| Formula | Symmetry | Case | Functional | Remark | Result | expt. |
|---|---|---|---|---|---|---|
| Ge3C | P-4m2 | -1% [100] uniaxial strain | GFN1-xTB (tight binding) | - | average volume per atom 18 Å³/atom | - |
| PbGeCO | P3m1 | - | rev-vdW-DF2 | - | formation enthalpy -0.1 eV per atom | - |
| Ga3PAs2 | I-4m2 | - | GFN1-xTB (tight binding) | - | average volume per atom 23 Å³/atom | - |
| Fe5Co4Pt | P4/mmm | - | WC | - | magnetization M 2.1 Bohr magnetons per atom | - |
| GeBi2Te4 | - | two-dimensional crystal, uniaxial strain of -1% in the sheet plane, transverse to the shortest primitive vector | PBE | doubtful | ionization potential 4.6 eV | - |
| KLaNb2O6 | P4/mmm | - | MACE-MPA-0 (machine-learned potential) | without LO-TO splitting | ω_max(Γ) 559 cm^-1 | - |
| RuIn3 | P4_2/mnm | biaxially strained by +1.2% in the (001) plane | r2SCAN | - | calculated lowest direct bandgap 0.775 eV | - |
| Pd9In2Sn | P-3m1 | - | PET-OMat-S (machine-learned potential) | - | elastic constant C44 34.65 GPa; Poisson's ratio (Hill) 0.369; longitudinal sound velocity v_l (polycrystalline) 4.212 km s⁻¹; shear sound speed (polycrystalline) 1.919 km s⁻¹; Debye temperature (elastic) 253.1 K | - |
| K5PH2 | P4/mmm | - | PBE | - | calculated energy gap 0.6 eV | - |
| IrPtAl2 | P4/mmm | biaxially strained by +2% in the (001) plane | SevenNet-0 (machine-learned potential) | - | lowest zone-center optical phonon frequency (negative if imaginary) -35.76 cm^-1 | - |
| cassiterite (SnO2) | - | strained +0.75% in shear between [100] and [001] | HSE06@PBE | - | calculated energy gap 2.4 eV | unstrained SnO2 (P42/mnm): band gap = 3.54 eV |
| SnCSi2O8 | Imm2 | - | HSE06@PBE | - | calculated energy gap 4.3 eV | - |
| Li2W2O7 | P-1 | biaxially strained by +1% in the (001) plane | GLLB-SC | doubtful | average electron effective mass 4.01 m0 | - |
| Sn2SeTe | Pmn2_1 | - | r2SCAN+rVV10 | - | average electron effective mass 0.21 m0 | - |
| In4PAs3 | P-43m | +1.6% uniaxial strain along [111] | r2SCAN | - | average volume per atom 28 Å³/atom | - |
| TiO2 | Fd-3m | +2.4% biaxial strain parallel to (001), zero out-of-plane strain | GFN1-xTB (tight binding) | - | calculated energy gap 3.1 eV | unstrained TiO2 (anatase, I41/amd): band gap = 3.2 eV (bulk) |
| Rb8GaNbO8 | C2/m | - | PBE | - | formation enthalpy -1.4 eV per atom | - |
| AuCuSn2 | P-3m1 | -2.4% uniaxial strain along [0001] | PBEsol | - | mean strain normal to the load axis 0.703 % | - |
| TiMoN2 | Pmm2 | biaxially strained by +1% in the (100) plane | PBE | doubtful | DOS within ~0.2 eV of E_F 0.094 states/eV per atom | - |
| AlBN2 | P3m1 | biaxially strained by -4.5% in the (0001) plane | PBE | - | unit cell dimension a 2.731 angstrom; c-axis lattice parameter 9.510 angstrom; theoretical density 3.557 g/cm³; mean nearest-neighbor separation 1.642 angstrom; d_min(N–first shell) 1.523 angstrom; distance from nitrogen to the furthest atom in its first coordination sphere 1.899 angstrom | - |
| Y2Al5BN8 | P3m1 | at a pressure of 6 GPa | vdW-DF-C09 | - | average electron effective mass 0.38 m0 | - |
| Cs2SnI6 | Fm-3m | +0.5% biaxial strain in the (110) plane | HSE06@PBE | - | calculated lowest direct bandgap 0.971 eV | - |
| VMoO5 | Amm2 | - | PBEsol | - | average volume per atom 12 Å³/atom | VMoO5 (P4/n): volume = 13.30 Å³/atom (diffraction) |
| In2AlN3 | P3m1 | - | PBE | - | compression modulus 140 GPa | - |